Computed values

* CsZn4P3 (No. 123): DFT (PBEsol) atomic volume 21 Å³/atom [measured: volume = 21.56 Å³/atom (200 K, diffraction)]